PET-OMat-S (machine-learned potential) run on Mg3Hg5S7Se [P3m1] finished: formation energy from the elements = -0.61 eV per atom
rVV10 run on CrFeH [Pmma], +1.5% biaxial strain in the (100) plane finished: theoretical energy band gap = 0.00 eV
DFT-PBEsol run on BaPtAl2 [Cmcm] finished: atomic volume = 23.7 Å³ per atom
DD-r2SCANH run on HP3-silicon(IV) sulfide, sheared by +2.4% between the [110] and [001] axes finished: theoretical direct band gap = 5.066 eV
SOGGA11 run on Ga4NPAs2 [C2] finished: formation energy from the elements = -0.12 eV per atom
MACE-MPA-0 (machine-learned potential) run on Ag3Co5 [Pmm2] finished: formation energy from the elements = 0.39 eV per atom
DFT-PBEsol run on Pd6Se [R-3m], in the unit cell of Pd6Te finished: R(589 nm) = 63.42 %, RI at 589 nm = 2.594, imaginary part of the refractive index at 589 nm = 3.930, RI at 193 nm = 1.290, imaginary part of the refractive index at 193 nm = 1.739
DFT-PBEsol run on BaLiBi [P63/mmc] finished: formation energy from the elements = -0.88 eV per atom
DFT-HSE06 run on ordered Zr0.5Ti0.5O2 [I41md], under 9 GPa finished: theoretical direct band gap = 4.229 eV; vs experimental value: Zr0.5Ti0.5O2 (alloy, Pbcn) at ambient pressure: band gap 3.65 eV (diffuse reflectance at room temperature)
AM05 run on TaCo3 [I4/mmm] finished: D(E) averaged from about 0.2 eV below to about 0.2 eV above EF = 1.270 states/eV per atom
DFT-HSE06 run on ordered Zn0.75Mg0.25S [Cmmm] finished: atomic volume = 16.6 Å³ per atom
DFT-PBEsol run on NbNi7 [Fm-3m] (remark: doubtful) finished: magnetic moment per atom = 0.11 Bohr magnetons per atom
DFT (LDA) run on Ga2AlAs3 [I-4m2] finished: lowest zone-center optical phonon frequency (negative if imaginary) = 73.36 cm-1
DFT-PBEsol run on Hf5CrMn6 [Immm] (remark: doubtful) finished: formation energy from the elements = -0.08 eV per atom
DFT-HSE06 run on Fe2CrCSn [P4/mmm] (remark: doubtful) finished: elastic stiffness coefficient c44 = 37.41 GPa, Poisson's ratio (Voigt–Reuss–Hill average) = 0.310
PET-OMAD-S (machine-learned potential) run on SrAgAs [P-6m2] finished: formation energy from the elements = -0.75 eV per atom
SG4 run on gamma-tellurium(IV) oxide [P212121], +2% strain applied along the [001] axis finished: theoretical energy band gap = 2.90 eV; vs experimental value: unstrained TeO2 (P41212): optical gap 3.5 eV
DFT-HSE06 run on ordered Mg3In0.5Al0.5 [P4/mmm] finished: D(E) averaged from about 0.2 eV below to about 0.2 eV above EF = 0.356 states/eV per atom
SevenNet-0 (machine-learned potential) run on IrPt12Ga3 [P4/mmm] finished: modulus of rigidity (Hill average) = 35.19 GPa, aggregate Young's modulus Y (VRH) = 100.4 GPa, elastic stiffness coefficient c11 = 258.9 GPa, elastic stiffness coefficient c12 = 216.1 GPa, elastic stiffness coefficient c13 = 211.2 GPa, elastic stiffness coefficient c33 = 267.1 GPa
DFT-PBEsol run on Ti2Co3Al [P4/mmm], -2.25% equibiaxial strain in (001), other strain components zero (remark: doubtful) finished: strain-induced change in total energy = 17.54 meV per atom
OFR2 run on In3Ag2Co2Sb3 [P3m1], at 2 GPa finished: D(E) averaged from about 0.2 eV below to about 0.2 eV above EF = 0.509 states/eV per atom
DFT (LDA) run on PdAu2F5 [C2/m], uniaxial [100] strain of +2%, laterally clamped (remark: doubtful) finished: D(E) averaged from about 0.2 eV below to about 0.2 eV above EF = 0.323 states/eV per atom
HSEsol run on Ti2ZrMoS8 [P2/m] finished: largest atomic spin magnetic moment = 1.208 Bohr magnetons
vdW-DF3-opt2 run on laitakarite (Bi4Se3), -1.2% strain applied along the [11-20] axis finished: strain-induced change in total energy = 0.538 meV per atom, uniaxial stress σ (positive in tension) = -0.488 GPa